Within r2SCAN+rVV10+SOC, Sn$_{3}$PO$_{4}$F$_{3}$ (space group R3) is found to have a theoretical widest gap near the Fermi level of 4.065 eV and a theoretical gap between filled and empty levels of 4.065 eV. Experiment gives it an optical gap of 4.31 eV (at room temperature, by diffuse reflectance, on a powder). Within PBE0, high-temperature hexagonal barium monoaluminate is found to have a theoretical widest gap near the Fermi level of 6.347 eV and a theoretical gap between filled and empty levels of 6.347 eV. Measurements on BaAl2O4 (P63) find a band gap of 5.8 eV (approximate). Neutral antisite I on the Pb sublattice (8-fold site) in Pb$_{4}$F$_{7}$I (space group Cmcm) (calculated in a cell of 24 atoms) was studied in DD-PBE0 (remark: doubtful: the cell's symmetry or starting geometry may have kept it from a lower structure), where its theoretical widest gap near the Fermi level equals 2.049 eV, its theoretical gap between filled and empty levels equals 2.017 eV, its net spin moment of the cell equals 3 μB and its largest spin moment on one atom equals 1.618 μB. ordered CdSnP$_{0.5}$Sb$_{1.5}$ (space group C2) was studied in HISS, where its theoretical widest gap near the Fermi level equals 0.545 eV and its theoretical gap between filled and empty levels equals 0.545 eV.